With r2SCANh, we obtain for LaCuSnS3 [P21/m] ((001) biaxial strain, ε = +1%) a calculated band gap of 2.01 eV.
Calculations on BaSnPbO3 [Cc] with DFT (LDA) (remark: doubtful: it includes the strain energy of another functional's geometry) yield an energy of mixing from BaSn2O3 and BaPb2O3 in the C2/c structure of -7.663 meV/atom.
Calculations on Sr2ScTaO6 [R-3] with N12 yield a hole mass (harmonic mean over directions) of 3.381 m_e.
With DFT-PBEsol, we obtain for ordered Mg0.2Zn0.8Se0.2Te0.8 [Imm2] (ε_[001] = -2.4%, uniaxial) (remark: doubtful) a static dielectric constant of 10.7.
Calculations on Sr2Y2CuAgSe6 [Amm2] with MACE-MPA-0 (machine-learned potential) yield a formation energy of -1.54 eV/atom.
Calculations on Ni5Tl [Cmmm] with PET-OMat-S (machine-learned potential) yield a lowest optical phonon at the zone centre (negative if imaginary) of 99.39 cm⁻¹.
With DFT-PBEsol, we obtain for Ga4Al2NSb5 [P3m1] a calculated band gap of 0.00 eV.
With DD-RSH-CAM, we obtain for CaReF6 [R-3] a largest spin moment on one atom of 1.920 μB.
Calculations on ordered Cd0.4Zn0.6S0.4Se0.6 [Imm2] ((001) biaxial strain, ε = +0.5%) with Stillinger-Weber (force field) yield an energy relative to the unstrained cell of 0.385 meV/atom and a mean in-plane stress, positive in tension of 0.531 GPa.
With SOGGA11, we obtain for V3GaC2 [P63/mmc] a formation energy of -0.70 eV/atom.
Calculations on MgZn7S7Se [P3m1] with DFT-r2SCAN yield a volume of 20.3 Å³/atom.
With MACE-MPA-0 (machine-learned potential), we obtain for ordered Ga2Se0.5S0.5Te2 [P1] a shear modulus (Hill average) of 15.32 GPa, a Young's modulus (Hill average) of 37.89 GPa, a highest zone-centre vibration of the computed cell of 341.3 cm⁻¹, a Poisson's ratio (Hill average) of 0.237, a longitudinal speed of sound in a polycrystal of 3.014 km/s and a transverse speed of sound in a polycrystal of 1.770 km/s.
Calculations on Rh5Ni [P4/mmm] with DFT-PBEsol yield a density of states within about 0.2 eV of the Fermi level of 1.452 states/eV per atom.
With DFT-PBEsol, we obtain for Ta2Ni [P4/nmm] a density of states within about 0.2 eV of the Fermi level of 0.892 states/eV per atom.
Calculations on AlBNP [P3m1] (15 GPa) with DFT-r2SCAN yield a change in volume of -7.074 %.
In experiments on HgCN2 (P21/c), the volume is 15.25 Å³/atom (diffraction). With PBEsol0, we obtain for mercury(II) cyanamide [R-3m] a volume of 13.7 Å³/atom.
Experimentally, CuSbS2 (Pnma) has an optical gap of 1.5 eV (surface oxidised to antimony oxide, optical measurements). With GW (G0W0 from r2SCAN), we obtain for chalcostibite copper antimony disulfide (ε_[001] = -0.5%, uniaxial) a calculated band gap of 1.11 eV.
Calculations on CaYIrRh3 [R3m] with r2SCAN+SOC yield a density of states within about 0.4 eV of the Fermi level of 0.767 states/eV per atom and an energy of mixing from CaYIr4 and CaYRh4 in the F-43m structure of -5.577 meV/atom.
Calculations on Mg4HgO5 [I4/m] with AM05 yield a lowest optical phonon at the zone centre (negative if imaginary) of 102.2 cm⁻¹.
Experiment gives unstrained Se (P3121) a volume of 26.10 Å³/atom (diffraction). With r2SCAN+rVV10, we obtain for trigonal selenium [P3121] (ε_[1-100] = +1.5%, uniaxial) (remark: doubtful: it relaxed to a cell whose proportions differ from the given one's by over 8%) a volume of 27.0 Å³/atom.
Calculations on VRhSb [F-43m] (2.5 GPa) with SCAN yield a density of states within about 0.2 eV of the Fermi level of 0.633 states/eV per atom, a mean Fermi velocity of 2.192 10⁵ m/s, a spin polarisation near the Fermi level of 99.98 % and a largest spin moment on one atom of 1.163 μB.
With MACE-MPA-0 (machine-learned potential), we obtain for LiZn2AlO4 [I-42m] a bulk modulus of 114 GPa.
Calculations on ordered Ga0.5In0.5As0.5Sb0.5 [Pmm2] with DFT-PBEsol yield a formation energy of -0.13 eV/atom.
Calculations on ordered Mg0.4Zn0.6O [R3m] with DFT-PBEsol yield a formation energy of -1.93 eV/atom.
Calculations on Pt2PdSn [P4/mmm] with PBEsol+DMFT yield a largest lasting moment of a d shell in the paramagnet of 0.020 μB, a largest instantaneous moment of a d shell of 0.727 μB and a mass enhancement of the quasiparticles of 1.014.
In the lab, LaNbO4 (C2/c) shows a volume of 13.85 Å³/atom (diffraction). With DFT-PBEsol, we obtain for fergusonite LaNbO4 [C2/c] a volume of 13.6 Å³/atom.
Calculations on ZrMoSi4C6 [Pmm2] with DFT-r2SCAN yield a lattice constant a of 3.159 Å, a lattice constant b of 3.183 Å, a lattice constant c of 13.95 Å, a density of 4.401 g/cm³ and a mean distance to the nearest neighbour of 1.931 Å.
With r2SCAN+D3(BJ), we obtain for NbOFBr2 [C2] a hole mass (harmonic mean over directions) of 1.687 m_e.
Calculations on ZrSnPtS6 [P3m1] with r2SCAN+D3(BJ) yield a mean electron effective mass of 0.59 m_e.
Calculations on IrPt3Si8 [Pm-3m] with DFT-r2SCAN (remark: without LO-TO splitting) yield a highest zone-center phonon frequency of 426 cm-1.
With DFT-HSE06, we obtain for Ag2Al2SO3 [Pc] a formation energy of -1.72 eV/atom.
Calculations on ScTa2Ga4 [I4/mmm] with MACE-MPA-0 (machine-learned potential) (remark: without LO-TO splitting) yield a highest zone-center phonon frequency of 199 cm-1.